Computed values

## NaAlSi (P4/nmm), at 6 GPa
PBEsol results
dilatation ΔV/V: -10.44 %

## Heusler ScCu2Ga (Fm-3m)
PBEsol results
elastic tensor component C44: 64.92 GPa
Poisson's ratio (Voigt–Reuss–Hill average): 0.339
polycrystalline longitudinal sound velocity: 5.012 km s⁻¹
transverse acoustic velocity v_T in polycrystalline form: 2.476 km s⁻¹
Debye characteristic temperature from elastic data: 341.7 K

## tin silicide (SnSi5) (I-4m2), +1.5% isotropic strain within the (001) plane
r²SCAN results
lattice strain Δd/d_0 of the (001) planes: -1.148 %

## α-Al, uniaxial ε_[001] = +2%, ε_⊥ = 0
PBE results
DOS within ~0.2 eV of E_F: 0.417 states/eV per atom
mean magnitude of the group velocity on the Fermi surface: 14.48 10⁵ m/s
isotropically averaged Drude plasma energy: 12.44 eV
ħω_p,ab: 12.36 eV
unscreened plasma frequency along c: 12.60 eV
ρ_0λ averaged over transport directions: 5.077 10⁻¹⁶ Ω m²
lab value: unstrained Al (Fm-3m): plasma energy = 12.5 eV (Drude fit to optical data), plasma energy = 14.98 eV, plasma energy = 15.1 eV (Drude plasma energy), product of resistivity and mean free path = 7.6 10⁻¹⁶ Ω m² (single crystal, by Fuchs' model, residual resistivity against thickness)

## marcasite FeTe2 (Pnnm)
PBE results
remark: doubtful
DOS within ~0.2 eV of E_F: 0.113 states/eV per atom

## Cu (Fm-3m), ε_[111] = +3%, uniaxial
PBEsol results
atomic volume: 11 Å³/atom
lab value: unstrained Cu (Fm-3m): volume = 11.81 Å³/atom (diffraction)

## L10 AuCu (P4/mmm), +1.5% isotropic strain within the (001) plane
PBEsol results
wavenumber of the lowest-lying optical phonon at the Brillouin zone centre (negative if imaginary): 162.2 cm-1

## rock-salt ScS (Fm-3m), at 2.5 GPa
PET-OMAD-S (machine-learned potential) results
atomic volume: 17 Å³/atom
lab value: ScS (Fm-3m) at ambient pressure: volume = 17.23 Å³/atom (diffraction)

## tantalum aluminum carbide (Ta3AlC) (Pm-3m)
PBEsol results
DOS within ~0.2 eV of E_F: 1.320 states/eV per atom
Voigt–Reuss–Hill shear modulus: 16.03 GPa
VRH-averaged elastic modulus E: 46.97 GPa
elastic tensor component C11: 254.4 GPa
elastic tensor component C12: 204.3 GPa
elastic tensor component C44: 11.80 GPa

## Al1 In2 N1 P2 (Imm2)
PBEsol results
wavenumber of the lowest-lying optical phonon at the Brillouin zone centre (negative if imaginary): 56.94 cm-1

## Al2 As2 In1 Sb1 (I-4m2)
PBEsol results
remark: doubtful
mean electronic dielectric constant ε_∞: 12.72
average lattice thermal conductivity at room temperature: 19.93 W m-1 K-1
phonon thermal conductivity perpendicular to the c-axis at room temperature: 22.51 W m-1 K-1
lattice thermal conductivity κ_L along c at room temperature: 14.75 W m-1 K-1
average κ_L at room temperature (isotopically pure): 20.06 W m-1 K-1
directionally averaged long-wavelength refractive index: 3.567

## HfSiC2 (P-4m2)
vdW-DF-C09 results
theoretical E_gap: 0.0 eV

## AgCuAl3 intermetallic (P3m1)
PBEsol results
ρλ figure of merit for basal-plane transport: 12.68 10⁻¹⁶ Ω m²
product of resistivity and electron mean free path along the c direction: 13.47 10⁻¹⁶ Ω m²
Poisson's ratio (Voigt–Reuss–Hill average): 0.367
polycrystalline longitudinal sound velocity: 5.178 km s⁻¹
transverse acoustic velocity v_T in polycrystalline form: 2.372 km s⁻¹
Debye characteristic temperature from elastic data: 315.9 K

## matlockite-type PbFBr, in the unit cell of BaFBr
PBEsol results
theoretical direct band gap: 2.294 eV

## Al2Cu intermetallic (P-3m1)
PBEsol results
atomic volume: 14 Å³/atom
lab value: Al2Cu (I4/mcm): volume = 14.96 Å³/atom (diffraction)

## LuLi intermetallic (Pm-3m), in the unit cell of LuAu
r²SCAN results
DOS within ~0.2 eV of E_F: 0.857 states/eV per atom
mean magnitude of the group velocity on the Fermi surface: 3.764 10⁵ m/s
Voigt–Reuss–Hill shear modulus: 26.42 GPa
VRH-averaged elastic modulus E: 66.99 GPa
elastic tensor component C11: 70.79 GPa
elastic tensor component C12: 36.71 GPa

## alpha-Ta2C, 9 GPa
LDA results
remark: without LO-TO splitting
ω_max(Γ): 700 cm-1

## calcium antimonide (Ca2Sb) (I4/mmm)
LDA results
atomic volume: 29 Å³/atom
lab value: Ca2Sb (I4mm): volume = 30.04 Å³/atom (diffraction)

## rock-salt SnAs (Fm-3m)
r²SCAN results
electron-phonon mass enhancement parameter λ: 0.548
electron mean free path at room temperature: 10.32 nm
lab value: electron–phonon coupling constant = 0.62 (by McMillan's formula, from transport and heat capacity measurements)

## RuAl intermetallic (P6_3/mmc)
rev-vdW-DF2 results
DOS within ~0.2 eV of E_F: 0.700 states/eV per atom
mean magnitude of the group velocity on the Fermi surface: 4.438 10⁵ m/s

## AlBAs2 (P-4m2)
r²SCAN results
theoretical E_gap: 0.9 eV

## C1 N2 Ta2 W1 (P3m1)
PBEsol results
remark: doubtful
product of resistivity and electron mean free path along the c direction: 118.6 10⁻¹⁶ Ω m²

## α-GeTe (R3m), (0001) plane strained biaxially by -3%, remaining dimensions unchanged
HSE06 results
remark: doubtful: the gap is so narrow that the bands may be crossed or inverted
theoretical direct band gap: 0.451 eV

## hexagonal close-packed Lu, +1% isotropic strain within the (0001) plane
r²SCAN results
wavenumber of the lowest-lying optical phonon at the Brillouin zone centre (negative if imaginary): 68.55 cm-1
phonon-limited basal-plane resistivity at room temperature: 69.40 μΩ-cm
phonon contribution to the c-axis resistivity at room temperature: 30.44 μΩ-cm
electron-phonon mass enhancement parameter λ: 0.611
electron mean free path at room temperature: 2.439 nm
lab value: unstrained Lu (P63/mmc): resistivity = 76.6 μΩ cm (in the basal plane, 295 K, handbook value), resistivity = 34.7 μΩ cm (single crystal, along c, 298 K), electron–phonon coupling constant = 0.31

## gamma TiAl
r²SCAN results
DOS within ~0.4 eV of E_F: 0.793 states/eV per atom
isotropically averaged Drude plasma energy: 4.980 eV
ħω_p,ab: 5.172 eV
unscreened plasma frequency along c: 4.572 eV
ρ_0λ averaged over transport directions: 9.171 10⁻¹⁶ Ω m²
ρλ figure of merit for basal-plane transport: 8.548 10⁻¹⁶ Ω m²

## bcc Mo
PBEsol results
bulk modulus B_0: 280 GPa
lab value: bulk modulus = 272.5 GPa (298 K, isothermal)

## lead cadmium selenide (PbCdSe2) (R-3m)
LDA results
remark: doubtful: the gap is so narrow that the bands may be inverted
CBM effective mass: 0.19 m0

## NbGa3 (I4/mmm)
r²SCAN results
DOS within ~0.2 eV of E_F: 0.134 states/eV per atom

## strontium calcium fluoride (SrCaF4) (P4/mmm)
PBEsol results
atomic volume: 15 Å³/atom

## L21 HfPd2Ga
PBEsol results
theoretical E_gap: 0.0 eV

## BN (F-43m)
PBEsol on HSE06 bands + SOC results
spherically averaged electron mobility μ_n (300 K): 1148 cm²/(V s)
mean electron mobility in the plane of strain at room temperature: 1148 cm²/(V s)
mobility of electrons along the normal to the strained plane at room temperature: 1148 cm²/(V s)
hole mobility at room temperature averaged over x, y and z: 340.1 cm²/(V s)
μ_p (∥ strained plane, avg., 300 K): 340.1 cm²/(V s)
hole mobility μ_h normal to the plane of strain at room temperature: 340.1 cm²/(V s)
lab value: electron mobility = 200 cm²/(V s) (zincblende, n-type, highest achieved, donor density 6e16 cm-3), hole mobility = 500 cm²/(V s) (cubic, 300 K)

## AuGa2 (Fm-3m)
PBE results
DOS within ~0.4 eV of E_F: 0.301 states/eV per atom